DFT results

Ba1 Fe2 Nb2 O12 Pb3 (P4₂nm) by r²SCAN, an upper bound => potential well depth ΔE of the polar state 16.2 meV per atom, barrier height ΔE for switching the polarization from +P to −P 16.2 meV per atom
Tl3Cu2V2O8 (P-1) by r²SCAN+U => average volume per atom 17 Å³ per atom
Ba2 Er3 Nb3 O18 Sr4 (P-3), without spin polarization by r²SCAN+rVV10 => E_form -3.5 eV atom⁻¹
SnGeS2 (P21/m) by r²SCAN+rVV10 => net spin moment 0.0 μB/atom
Al1 Fe1 K2 Mn4 O12 (C2/m), temperature: 300 by r²SCAN+U (remark: without scattering by spins) => maximum directional κ_L at 300 K from the r2SCAN+U phonon Boltzmann transport equation 17.18 W/m-K, r2SCAN+U BTE mean phonon thermal conductivity at 300 K neglecting phonon-isotope scattering 11.48 W/m-K, r2SCAN+U phonon thermal conductivity in the a direction at 300 K from Boltzmann transport theory 17.18 W/m-K, κ_lat,b (300 K, BTE, r²SCAN+U) 15.56 W/m-K, phonon thermal conductivity in the c direction at 300 K from the BTE with r2SCAN+U force constants 2.60 W/m-K
orthorhombic LaGaO₃, wavelength: 193, thickness: 2000, diameter: 50, bias: 3, gap: HSE06, bands: hse06 by HSE06, with r²SCAN's spin-orbit correction => theoretical photodiode E_g 5.45 eV
Ag1 Cu3 O2 (R-3m), temperature: 600, bands: hse06, carriers: electrons, doping: 19 by phonons at Γ and the response to a field (r²SCAN+U) => ε_static as supplied to AMSET 8.4, effective polar phonon frequency in energy units 24 meV
Ge4Te3S (R3m), temperature: 300, bands: hse06, doping: 19 by Boltzmann transport at a constant relaxation time (r²SCAN's bands fitted to HSE06's, with spin-orbit coupling) => Seebeck coefficient at 300 K and a hole concentration of 10¹⁹ cm⁻³ in the constant relaxation time approximation 195 uV/K, conductivity effective mass m*_c for 10¹⁹ cm⁻³ p-type doping at 300 K 0.21 m₀, hole Fermi-surface complexity factor (carrier density 10¹⁹ cm⁻³, T = 300 K) 2.8, maximum p-type power factor at 300 K (τ = 10 fs) 17.6 μW/(cm K²), maximum p-type power factor along the best axis at 300 K (τ = 10 fs) 22.3 μW/(cm K²), ratio of the maximum p-type power factor along the best axis to the worst-axis power factor at the same carrier concentration and 300 K 2.5
TiFe2BeSi2 (C2/m), (11-2) surface by DFT-r2SCAN => surface formation energy 1.7 J/m2
Hf3 Te2 (I4/mmm) by r²SCAN+rVV10 => elastic shear modulus 38 GPa, elastic modulus 94 GPa
Mo2 O3 (R-3c), element: Mo by PBEsol+U+V => mean linear-response U 4.56 eV, mean linear-response V (metal–ligand) 0.95 eV, fraction of d character at the top of the valence band in PBEsol+U+V 63 %
Sm3AgSiSe3S4 (P63) by DFT-r2SCAN => average volume per atom 23 Å³ per atom
zinc-blende BeTe by DFT-HSE06 => theoretical energy gap 2.7 eV [experimental value: band gap = 2.7 eV (zincblende)]
ordered Ge₀.₇₅Si₀.₂₅S₂ (P2₁/m) by optB86b-vdW => net spin moment 0.0 μB/atom
Ta1 Te1 (Pnma) by DFT-r2SCAN => ρ 11.62 g/cm3, cohesive energy (E_coh) 5.21 eV atom⁻¹, density of states at the Fermi energy 0.288 per eV per atom
Au2 Cu1 O4 (I4₁/a) by r²SCAN+U => elastic shear modulus 23 GPa, elastic modulus 61 GPa